Calculated properties

Measurements on NaCl (Fm-3m) find a highest zone-centre phonon of 164 cm⁻¹ (film, far-infrared transmission).
Task: estimate the DFT-LDA result for halite (sodium chloride) (remark: without LO-TO splitting).
Answer: top optical phonon 189 cm⁻¹

Task: estimate the MACE-MPA-0 (machine-learned potential) result for Ga<sub>3</sub>AlN<sub>3</sub>P in P3m1, no. 156 (remark: without LO-TO splitting).
Answer: top optical phonon 634 cm⁻¹

Q: What does rVV10 give for Ag<sub>2</sub>N<sub>2</sub>C<sub>2</sub>SO in Pm, no. 6?
A: The density is 3.767 g/cm³, the mean distance to the nearest neighbour is 1.485 Å, the lattice constant a is 3.624 Å, the lattice constant b is 6.675 Å, the lattice constant c is 5.755 Å and the β of the conventional cell is 90.84 °.

Task: estimate the DFT (PBEsol) result for ordered AlP<sub>0.4</sub>As<sub>0.2</sub>Sb<sub>0.4</sub> in I-4m2, no. 119.
Answer: energy of formation -0.32 eV per atom

Q: What does r2SCAN meta-GGA give for HP3-silicon disulfide (+0.8% biaxial strain in the (001) plane)?
A: The energy relative to the unstrained cell is 0.177 meV/atom and the mean in-plane stress, positive in tension is 0.208 GPa.

Task: estimate the HSE06+D3(BJ) result for InSnS<sub>3</sub> in P-31m, no. 162.
Answer: lowest optical phonon at the zone centre (negative if imaginary) 56.67 cm⁻¹

Task: estimate the PET-OMat-S (machine-learned potential) result for HfPt in Pmma, no. 51 (remark: without LO-TO splitting).
Answer: top optical phonon 142 cm⁻¹

Q: What does DFT (PBEsol) give for ordered Cs<sub>0.5</sub>Na<sub>0.5</sub>C in Pmmn, no. 59?
A: The energy of formation is 0.28 eV per atom.

Q: What does GAM give for Co<sub>6</sub>In<sub>2</sub>CN in Fm-3m, no. 225?
A: The volume is 11.5 Å³ per atom.

Task: estimate the MACE-MPA-0 (machine-learned potential) result for Y<sub>2</sub>ZrO<sub>3</sub> in I4/mmm, no. 139 (on the lattice of Y2ZrN3) (remark: without LO-TO splitting).
Answer: top optical phonon 335 cm⁻¹

Q: What does r2SCAN meta-GGA give for Sr<sub>3</sub>TiAl<sub>2</sub>O<sub>9</sub> in P-3m1, no. 164 (+0.5% biaxial strain in the (0001) plane)?
A: The density of states within about 0.4 eV of the Fermi level is 0.548 states/eV per atom, the energy relative to the unstrained cell is 0.650 meV/atom and the mean in-plane stress, positive in tension is 1.764 GPa.

Q: What does r2SCAN meta-GGA give for Y<sub>2</sub>ScZn<sub>3</sub> in P4/mmm, no. 123?
A: The density is 5.466 g/cm³, the mean distance to the nearest neighbour is 2.979 Å, the lattice constant a is 3.485 Å, the lattice constant c is 10.48 Å and the mean distance from the Zn site to its first shell of neighbours is 3.165 Å.

When unstrained GeO2 (P42/mnm) is measured, the volume is 9.23 Å³/atom (diffraction).
Q: What does PET-OMat-S (machine-learned potential) give for rutile germanium dioxide in P4<sub>2</sub>/mnm, no. 136 (-2% uniaxial strain along [001])?
A: The volume is 9.7 Å³ per atom.

Q: What does vdW-DF3-opt1 give for ordered Ba<sub>0.5</sub>Sr<sub>0.25</sub>Ca<sub>0.25</sub> in Cmm2, no. 35 (remark: doubtful)?
A: The mean Fermi velocity is 2.256 10⁵ m/s.

Q: What does PET-MAD-S 1.6 (machine-learned potential) give for LiClF2 in P63/mmc?
A: The lowest optical phonon at the zone centre (negative if imaginary) is -44.64 cm⁻¹.

Q: What does r2SCAN meta-GGA give for LuAlTa2O8 in Imm2?
A: The calculated band gap is 3.33 eV.

Q: What does evGW@r2SCAN give for LiZnSO<sub>4</sub>F in C2/c, no. 15?
A: The calculated smallest direct gap is 8.981 eV.

Task: estimate the HSE06 hybrid DFT result for ordered In<sub>0.75</sub>Al<sub>0.25</sub>Sb<sub>0.75</sub>As<sub>0.25</sub> in Cm, no. 8 (-1.5% uniaxial strain along [100], other dimensions held).
Answer: calculated band gap 0.54 eV

Q: What does HSE06 hybrid DFT give for AgSb in Fm-3m, no. 225?
A: The density of states within about 0.2 eV of the Fermi level is 0.450 states/eV per atom and the mean Fermi velocity is 12.67 10⁵ m/s.

Q: What does DFT-LDA give for CuAg<sub>4</sub>Sn in C2/m, no. 12?
A: The calculated band gap is 0.00 eV.

Q: What does PET-OMat-S (machine-learned potential) give for SrCdZn<sub>2</sub>Si<sub>2</sub> in P-3m1, no. 164?
A: The elastic constant C44 is 10.44 GPa, the Poisson's ratio (Hill average) is 0.380, the longitudinal speed of sound in a polycrystal is 3.784 km/s, the transverse speed of sound in a polycrystal is 1.663 km/s and the elastic Debye temperature is 202.8 K.

Q: What does HSE06 hybrid DFT give for NiAgTe in P4/nmm (on the lattice of NiCuTe)?
A: The density of states within about 0.2 eV of the Fermi level is 0.293 states/eV per atom.

Q: What does HSE06 hybrid DFT give for Sr<sub>2</sub>F<sub>2</sub>ClBr in P4mm, no. 99 (on the lattice of Ba2F2ClBr)?
A: The calculated smallest direct gap is 6.053 eV.

Task: estimate the r2SCAN meta-GGA result for CdGaAsSe in R3m, no. 160 (on the lattice of CdInAsSe).
Answer: lowest optical phonon at the zone centre (negative if imaginary) 51.40 cm⁻¹